YbRh6As4 (P-6m2): theory against experiment

Volume. Calculations give 15.49 Å³/atom with DFT (r2SCAN). In the lab it is 15.35 Å³/atom (diffraction).